Calculated properties

Formula & Space group & Case & Theory & Result & measured \\
\hline
Sr2OI2 & Ibam & - & r²SCAN+rVV10 & volume 31.2 Å³/atom & volume = 31.09 Å³/atom (173 K, diffraction) \\
tetragonal Ag3SbTe4 & I-42m & - & DFT-r2SCAN & volume 33.2 Å³/atom & - \\
NaOs3O9 & P-3m1 & - & PBEsol, from the Fermi surface & mean plasma frequency 5.60 eV & - \\
trigonal RbZnVO4 & P31c & wavelength: 1064 & crystal optics for second-harmonic generation (r²SCAN's bands, shifted to HSE06's gap) & birefringence at 1064 nm 0.001 & - \\